DFT results

We ran HSE06 on Zr₂CO (#166) and found that its volume is 12 A^3/atom.
We ran HSE06 on CsMg₄Sb₃ (#123) (at 2 GPa) and found that its lattice parameter a is 4.651 Å, its c-axis length is 11.09 Å, its ρ is 4.122 g/cc, its mean NN distance is 2.955 Å and its ⟨d⟩ from the Cs site to its 20 NNs is 4.277 Å.
We ran MACE-MPA-0 (machine-learned potential) on Pb₄SSeTe₂ (#160) (remark: without LO-TO splitting) and found that its top zone-centre optical mode is 238 1/cm.
When BaPdZn₂ (#166) (+3.6% biaxial strain in the (0001) plane) is calculated with r2SCAN+SOC, the volume is 25 A^3/atom.
When K₄Li₄Te₃Se (#6) is calculated with HSE06, the maximum zone-centre vibrational frequency of the computational cell is 312.1 1/cm.
When Y₂ZnIn (#225) (+1.5% biaxial strain in the (110) plane, other dimensions held) is calculated with PBEsol, the lowest zone-center optical phonon frequency (negative if imaginary) is 98.31 1/cm.
We ran HSE06 on CaSc₂In₃ (#10) and found that its volume is 24 A^3/atom.
When RbBiO₂ (#15) is calculated with r2SCAN (remark: doubtful), the mean phonon thermal conductivity κph at a temperature of 300 K is 1.913 W/m-K and the directionally averaged lattice thermal conductivity at 300 K without isotope scattering is 1.916 W/m-K.
When InAlS₃ (#161) (-4.5% uniaxial strain along [0001], other dimensions held) is calculated with HSE06, the calculated smallest direct gap is 3.122 eV.
When Cu2MnI4 (I-42m) (on the lattice of Cu2CoI4) is calculated with HSE06, the maximum local spin moment is 4.622 Bohr magnetons.
When Cs6OS2 (P-3m1) is calculated with PBEsol (remark: doubtful), the hole effective mass (harmonic mean over directions) is 1.645 mₑ.
We ran r2SCAN on CdMgSSe (#8) and found that its heat of formation is -1.2 eV per atom.
When K₂TlGaSe₆ (#8) is calculated with r2SCAN (remark: without LO-TO splitting), the top zone-centre optical mode is 215 1/cm.
When In₃GaAs₃Sb (#160) is calculated with HISS, the volume is 28 A^3/atom.
When WPtCd (#129) is calculated with PBEsol, the ρ is 16.42 g/cc, the mean NN distance is 2.739 Å, the lattice parameter a is 2.787 Å, the c-axis length is 12.79 Å and the ⟨d⟩ from the Cd site to its 12 NNs is 2.980 Å.
When InAl₂N₃ (#156) (+1% uniaxial strain along [0001]) is calculated with PBEsol, the lowest zone-center optical phonon frequency (negative if imaginary) is 106.0 1/cm, the mean phonon thermal conductivity κph at a temperature of 300 K is 75.91 W/m-K, the basal-plane (⊥ c) lattice thermal conductivity at T = 300 K is 93.91 W/m-K, the c-axis κ_lat at 300 K is 39.91 W/m-K and the directionally averaged lattice thermal conductivity at 300 K without isotope scattering is 76.34 W/m-K.
We ran r2SCAN on Nb₂Co (#140) (remark: without LO-TO splitting) and found that its top zone-centre optical mode is 313 1/cm.
When TiO2 (C2/m) is calculated with PET-OMAD-S (machine-learned potential), the volume is 12 A^3/atom. When TiO2 (P42/mnm) is measured, the volume is 10.38 Å³/atom (diffraction).
When CoAl₄ (#139) is calculated with PBEsol, the ρλ along the c-axis is 10.58 10⁻¹⁶ Ω m².
We ran LDA (VWN) on W₂Ag (#69) and found that its average DOS within approximately ±0.2 eV of the Fermi level is 0.726 states/eV per atom and its ⟨vF⟩ is 5.035 10⁵ m/s.
When SrCu4P2 (R-3m) is calculated with PBEsol, the average DOS within approximately ±0.2 eV of the Fermi level is 0.238 states/eV per atom.
When Bi3SbNb4O16 (P1) is calculated with PBEsol (remark: doubtful: the cell isn't fully relaxed), the volume is 13 A^3/atom.
We ran mBEEF on HfTaGe (#69) and found that its average DOS within approximately ±0.2 eV of the Fermi level is 0.509 states/eV per atom.
We ran HSE06+D3(BJ) on AsP5 (Cm) and found that its hole effective mass (harmonic mean over directions) is 0.389 mₑ.
We ran mBEEF on LaZn4Si3 (P4/mmm) and found that its average DOS within approximately ±0.2 eV of the Fermi level is 0.198 states/eV per atom.
When Zr₆GaAl (#187) is calculated with PET-OMat-S (machine-learned potential), the heat of formation is -0.3 eV per atom.
We ran HSE06 on Sc₂AuAg (#123) (remark: doubtful: it includes the strain energy of another functional's geometry) and found that its heat of formation is -0.6 eV per atom.
When NdNi₄In (#216) is calculated with LDA+U, the average DOS within approximately ±0.2 eV of the Fermi level is 0.599 states/eV per atom, the spin polarization near the Fermi level is 4.15 % and the maximum local spin moment is 2.886 Bohr magnetons.
When TlVTe3 (C2221) is calculated with MACE-MPA-0 (machine-learned potential) (remark: without LO-TO splitting), the top zone-centre optical mode is 208 1/cm.
When Mg₃Zn₃S₂Se₄ (#8) (+2% uniaxial strain along [010]) is calculated with HSE06, the lowest zone-center optical phonon frequency (negative if imaginary) is 55.59 1/cm.
When IrCuAl2 (Fm-3m) is calculated with PBEsol, the second-order elastic constant C44 is 110.2 GPa, the isotropically averaged Drude plasma energy is 7.187 eV, the direction-averaged ρλ is 8.457 10⁻¹⁶ Ω m² and the Poisson's ratio from the Hill-averaged bulk and shear moduli is 0.374.
We ran r2SCAN on Cd₂AsI (#122) (at 3 GPa) and found that its volume is 32 A^3/atom.